DFT results

Crystal; Space group; Theory; Remark; Result; experiment
Sr3Co2O5(OH)2·2H2O; C2; r²SCAN+U+rVV10; -; magnetic moment per atom 0.0 Bohr magnetons per atom; -
Mg3VN2Se2; P21/c; r²SCAN+rVV10; the magnetic order is undecided; "largest local moment 1.25 μB; magnetisation μ_0M 0.09 T; magnitude of the spin polarization at the Fermi level 94 %; energy of the lowest non-ferromagnetic order relative to the ferromagnetic state 0.0 meV per magnetic atom"; -
MnGa(AsO4)2; C2/c; HSE06; -; ΔH_f -1.5 eV per atom; -
wurtzite InSb; P63mc; r²SCAN+rVV10; -; calculated band-gap energy 0.1 eV; InSb (zinc blende, F-43m): band gap = 0.24 eV